crystal & symmetry & method & result & lab value \\
\hline
In2SnO5 & Pnma & SevenNet-l3i5 (machine-learned potential) & G_H 40.53 GPa; polycrystalline Young's modulus (Hill) 106.2 GPa & - \\
cubic lithium bismuthide & Fm3̄m & PBE & G_H 21.23 GPa; polycrystalline Young's modulus (Hill) 50.95 GPa; elastic modulus C11 38.72 GPa; elastic modulus C12 23.14 GPa; elastic modulus C44 40.39 GPa & - \\
WNb & Cmmm & MACE-MPA-0 (machine-learned potential) & G_H 92.75 GPa; polycrystalline Young's modulus (Hill) 250.6 GPa & - \\
Zn₃CdSe₃Te & Pmm2 & Stillinger-Weber (force field) & G_H 30.68 GPa; polycrystalline Young's modulus (Hill) 79.83 GPa & - \\
BP & P-6m2 & rev-vdW-DF2 & G_H 47.13 GPa; polycrystalline Young's modulus (Hill) 115.8 GPa; elastic modulus C11 405.8 GPa; elastic modulus C12 109.8 GPa; elastic modulus C13 -1.19 GPa & BP (F-43m): shear modulus 157 GPa (polycrystal, derived from nanoindentation modulus and X-ray bulk modulus), Young's modulus 362 GPa (polycrystal, nanoindentation) \\
NbBiSr₂O₆ & Amm2 & PBE & G_H 12.76 GPa; polycrystalline Young's modulus (Hill) 34.53 GPa; Poisson's ratio from the Hill-averaged bulk and shear moduli 0.353; v_L (polycrystal) 3.757 km s⁻¹; speed of sound (shear waves, polycrystal) 1.792 km s⁻¹ & - \\
CoCu5Sn6 & P-3m1 & PET-OMat-S (machine-learned potential) & G_H 29.87 GPa; polycrystalline Young's modulus (Hill) 79.25 GPa; elastic modulus C11 111.4 GPa; elastic modulus C12 72.66 GPa; elastic modulus C13 51.83 GPa; elastic modulus C33 111.8 GPa & - \\
PdAuMg₆ & P4/mmm & PET-OMat-S (machine-learned potential) & G_H 18.88 GPa; polycrystalline Young's modulus (Hill) 51.06 GPa; elastic modulus C11 62.73 GPa; elastic modulus C12 56.90 GPa; elastic modulus C13 53.10 GPa; elastic modulus C33 66.40 GPa & - \\